Simulation summary

Task: estimate the LDA result for rhombohedral AgAuTlBiCl6 (space group R3, No. 146).
Answer: theoretical Eg 1.81 eV

Q: What does MS-B86bl give for In2GaAlAs4 (space group I-4)?
A: The volume is 26.0 Å3/atom.

Q: What does r²SCAN give for tetragonal ZnTiN2 (space group I-42d, No. 122)?
A: The frequency of the lowest Γ-point optical mode (negative values denote imaginary frequencies) is 158.1 1/cm, the average κL at room temperature is 27.39 W/(m K), the lattice thermal conductivity parallel to c (300 K) is 29.61 W/(m K) and the directionally averaged lattice thermal conductivity at room temperature without isotope scattering is 28.52 W/(m K).

In experiments on ZnS (sphalerite, F-43m), the band gap is 3.8 eV (p-type).
Task: estimate the MS-PBEl result for hexagonal ZnS (space group P63mc, No. 186) (P = 10 GPa).
Answer: theoretical Eg 3.06 eV

Task: estimate the r²SCAN result for tetragonal Ni3ZnAl2 (space group P4/mmm, No. 123).
Answer: density of states within about 0.2 eV of the Fermi energy 0.464 states/eV per atom, orientationally averaged unscreened plasma frequency 6.513 eV, ωp (basal plane) 6.515 eV, c-axis unscreened plasma energy 6.509 eV, direction-averaged ρλ 7.639 10⁻¹⁶ Ω m² and (ρλ)_ab 7.432 10⁻¹⁶ Ω m²

Experiment gives TiNi (austenite, Pm-3m) a band gap of 0 eV (metallic, no gap).
Q: What does PBEsol+DMFT give for orthorhombic B19 TiNi?
A: The theoretical Eg is 0.00 eV.

Q: What does PET-OMat-S (machine-learned potential) give for tetragonal SrCaZn (space group P4/nmm, No. 129)?
A: The frequency of the lowest Γ-point optical mode (negative values denote imaginary frequencies) is 57.03 1/cm.

Q: What does TASK give for tetragonal La5NaS8 (space group I-4, No. 82) (remark: doubtful)?
A: The mh* (harmonic average over directions) is 0.755 m_0.

Task: estimate the GGA-PBEsol result for orthorhombic ordered Cd0.25Zn0.75Se (space group Amm2, No. 38).
Answer: frequency of the lowest Γ-point optical mode (negative values denote imaginary frequencies) 16.95 1/cm, average κL at room temperature 3.266 W/(m K) and directionally averaged lattice thermal conductivity at room temperature without isotope scattering 3.316 W/(m K)

Q: What does PET-MAD-S 1.6 (machine-learned potential) give for CsRbK4Te2H2 (space group I4/mmm)?
A: The volume is 32.9 Å3/atom.

Task: estimate the HSE result for orthorhombic ordered In0.25Ga0.5Al0.25P (space group Amm2, No. 38).
Answer: volume 21.7 Å3/atom

Q: What does GGA-PBEsol give for cubic SrAg4In (space group F-43m, No. 216)?
A: The density of states within about 0.2 eV of the Fermi energy is 0.463 states/eV per atom, the VRH shear modulus G is 27.10 GPa, the isotropic Young's modulus in the Voigt–Reuss–Hill (VRH) scheme is 72.57 GPa, the second-order elastic constant C11 is 101.7 GPa, the second-order elastic constant C12 is 61.59 GPa and the second-order elastic constant C44 is 33.16 GPa.

Task: estimate the r²SCAN result for cubic TiCu2Al (space group Fm-3m, No. 225) (+1.6% (001) biaxial strain, out-of-plane dimension fixed) (remark: without LO-TO splitting).
Answer: highest phonon wavenumber at q = 0 (without LO–TO splitting) 288 1/cm

Task: estimate the HISS result for monoclinic YFeOSe2 (space group C2/m, No. 12) (remark: doubtful: the cell isn't fully relaxed).
Answer: net magnetization 0.43 μB per atom

Q: What does SCAN+rVV10 give for Rb2LuScS4 (space group P-3m1)?
A: The volume is 24.8 Å3/atom.

Task: estimate the PET-MAD-S 1.6 (machine-learned potential) result for monoclinic GaAl3N3P (space group Cm, No. 8) (biaxially strained by +3% in the (010) plane).
Answer: frequency of the lowest Γ-point optical mode (negative values denote imaginary frequencies) 153.3 1/cm

Q: What does HSE give for monoclinic CdMg2S2O (space group Cm, No. 8)?
A: The mh* (harmonic average over directions) is 0.565 m_0.

Task: estimate the r²SCAN result for hexagonal LiSr2CuAs2 (space group P-6m2, No. 187).
Answer: volume 22.9 Å3/atom

Q: What does TM give for tetragonal TiCoPtGa (space group I-4m2, No. 119) (P = 2 GPa)?
A: The density of states within about 0.2 eV of the Fermi energy is 0.336 states/eV per atom and the Fermi-surface average of vF is 2.375 10⁵ m/s.

Task: estimate the r²SCAN+D3(BJ) result for rhombohedral In3Ga4P6As (space group R3m, No. 160) (biaxially strained by +1.5% in the (0001) plane).
Answer: theoretical Eg 1.02 eV

Task: estimate the HSE result for rhombohedral FrPtF6 (space group R-3m, No. 166) (biaxially strained by -1% in the (0001) plane) (remark: doubtful: the cell isn't fully relaxed).
Answer: theoretical Eg 0.00 eV

In the lab, CuSiO3 (dehydrated dioptase, R-3) shows a band gap of 3.52 eV (powder, 300 K, UV-VIS reflectance).
Q: What does LC-ωPBE give for orthorhombic CuSiO3 (space group Pmma, No. 51) (remark: not the ground state)?
A: The theoretical Eg is 9.01 eV.

Task: estimate the PBEsol+D3(BJ) result for pyrite-type MgO2 (biaxially strained by -0.5% in the (001) plane) (remark: without LO-TO splitting).
Answer: highest phonon wavenumber at q = 0 (without LO–TO splitting) 918 1/cm

Task: estimate the r²SCAN result for monoclinic ZnHg5Se2Te4 (space group Cm, No. 8) (P = 2 GPa).
Answer: volume 30.9 Å3/atom

Task: estimate the PET-OMAD-S (machine-learned potential) result for Pt2AlGe (space group Pmc21).
Answer: VRH shear modulus G 55.25 GPa, isotropic Young's modulus in the Voigt–Reuss–Hill (VRH) scheme 148.4 GPa, Γ-point frequency of the computational cell's topmost phonon branch 338.2 1/cm, νH 0.343, longitudinal sound velocity vl (polycrystalline) 4.232 km/s and transverse acoustic velocity vT in polycrystalline form 2.069 km/s

Task: estimate the GGA-PBEsol result for tetragonal ordered Ba0.5Ca0.5PtN (space group P-4m2, No. 115).
Answer: frequency of the lowest Γ-point optical mode (negative values denote imaginary frequencies) 63.54 1/cm

Task: estimate the B3PW91 result for TaCoCuAl (space group F-43m).
Answer: volume 13.2 Å3/atom

Measurements on CdSe (F-43m) find a band gap of 1.7 eV (zincblende, 300 K).
Task: estimate the LDA result for zincblende CdSe (space group F-43m, No. 216).
Answer: theoretical direct band gap 0.364 eV

Task: estimate the GGA-PBEsol result for rhombohedral ScAu2Ga4 (space group R-3m, No. 166).
Answer: incompressibility 102 GPa

Task: estimate the r²SCAN+D3(BJ) result for Sc3Y2GaN6 (space group P3m1).
Answer: formation energy -1.67 eV atom⁻¹

Q: What does LDA give for triclinic ordered In0.5Ga0.5Se0.5Te0.5 (space group P1, No. 1) (remark: doubtful: it relaxed to a cell whose proportions differ from the given one's by over 8%)?
A: The volume is 26.8 Å3/atom.

Task: estimate the GGA-PBEsol result for rhombohedral BeHg3Te3S (space group R3m, No. 160).
Answer: formation energy -0.20 eV atom⁻¹